First-principles data

| compound | space group | case | method | remark | atomic volume [Å³ per atom] | experiment |
|---|---|---|---|---|---|---|
| CdCsNaO₂ | C2/m, monoclinic | - | GGA-PBEsol | - | 19.2 | - |
| As₂Rh₂SSe | Pm, monoclinic | - | GGA-PBEsol | - | 17.2 | - |
| PtSnSe | Pca21 | - | r²SCAN | - | 21.0 | - |
| MoSi2-type AlAu₂ | - | (001) plane strained biaxially by +1% | HSE12 | - | 16.5 | - |
| AlMgSr₂ | P4mm, tetragonal | - | HISS | - | 35.0 | - |
| CoMg | Pm3̄m, cubic | - | r²SCAN | doubtful | 14.1 | CoMg (Fd-3m): volume 15.57 Å³/atom (diffraction) |
| NiAs-type NbS | P63/mmc | +1.5% biaxial strain in the (10-10) plane | MACE-MPA-0 (machine-learned potential) | - | 15.9 | unstrained NbS (P63/mmc): volume 15.42 Å³/atom (diffraction) |
| As₂ILaO₄ | P4/mmm, tetragonal | - | SevenNet-0 (machine-learned potential) | - | 18.1 | - |
| Hf3S4Te2 | C2/m | +1% biaxial strain in the (100) plane | r2SCAN+D3(BJ) | - | 26.7 | - |
| Ga₂GeNi₂ | C2/m, monoclinic | - | DFT-LDA | - | 13.2 | - |
| Br₄Cl₂CsLiSn | C2, monoclinic | - | SG4 | - | 35.8 | - |
| NbSiTa | I4/mmm, tetragonal | - | HSE | - | 16.6 | - |
| ordered Ba₂.₅Ca₁.₅Cd | P1, triclinic | - | r²SCAN | - | 46.8 | - |
| Rh₂SnY | I4/mmm, tetragonal | - | GGA-PBEsol | - | 17.6 | - |
| CaSc2TiO6 | R-3 | - | SevenNet-0 (machine-learned potential) | - | 13.4 | - |
| Br₅ClCs₂Ru | I4mm, tetragonal | - | mBEEF | - | 36.4 | - |
| Li₅PS | P4/mmm, tetragonal | - | GGA-PBEsol | - | 13.9 | - |
| F₅SrTi | C2/c, monoclinic | under an applied pressure of 1.5 GPa | GGA-PBEsol | - | 15.9 | - |
| In2Al2PAs3 | Pmm2 | - | r²SCAN | - | 24.8 | - |
| Pb₃SeSn₂Te₄ | I4mm, tetragonal | - | GGA-PBEsol | - | 31.5 | - |
| Ag₂BaS₄Sn | I222, orthorhombic | under uniaxial strain of -1.2% in the [010] direction | MACE-MPA-0 (machine-learned potential) | - | 25.9 | unstrained Ag2BaS4Sn (I222): volume 24.78 Å³/atom (diffraction) |
| Ga₂MgS₂SeTe | P1, triclinic | - | r²SCAN | - | 25.6 | - |
| ZnTiN₂ (zinc titanium nitride) | P3m1, trigonal | - | DFT-LDA | - | 10.1 | - |
| Cu₂K₃RbSb₂ | Pm, monoclinic | - | GGA-PBEsol | - | 32.3 | - |